r2SCAN run on Hf3Ni3Zn3H2 [P-62m] finished: compression modulus = 157 GPa
PBE run on EuGd2O4 [Cmcm, no. 63] finished: maximum local moment m_max = 6.73 μ_B, Js = 0.76 T, Fermi-level spin polarization magnitude = 81 %, FM stabilisation energy against the most favourable competing order = -15 meV per magnetic atom [measured: EuGd2O4 (Pnma): saturation moment per atom 3 μB (powder, in a saturating field, DC magnetization down to 2 K)]
HSE06 run on Li2MgCdP2 [P-4m2, no. 115] finished: calculated Eg (direct) = 2.22 eV
HSE06 run on lambda-Ta2O5 finished: calculated VBM–CBM gap = 3.8 eV [measured: Ta2O5 (phase not stated): band gap 3.9 eV]
r2SCAN+U run on Ca3Fe4O9 [C2/m, no. 12] finished: density = 4.46 g/cm³, energy above the lowest-energy combination of other phases = 51 meV/atom
BEEF-vdW against the same mixture run on Be3Ga2B2S9 [P1, no. 1], compare: mixture finished: ΔE vs. competing-phase mixture (BEEF-vdW) = 50 meV/atom
r2SCANh run on Cs2ZnSiO4 [I-4] finished: volume per atom = 17 Å3/atom
r2SCAN+rVV10 run on MnF3 [C2/c] finished: calculated VBM–CBM gap = 0.1 eV
r2SCAN run on Ca3Ru6Ga2Ge4 [I4/mmm, no. 139] finished: density = 7.06 g/cm³, cohesive energy = 4.82 eV/atom, density of states at the Fermi level = 0.52 per eV per atom
r2SCAN run on CaRu2P2 [I4/mmm] finished: shear modulus = 81.9 GPa, elastic modulus = 195 GPa
HSE06 run on Cr3TeIBr6 [P3m1, no. 156] finished: calculated VBM–CBM gap = 2.1 eV
PBE run on AgNiCrF6 [F-43m] finished: volume per atom = 14 Å3/atom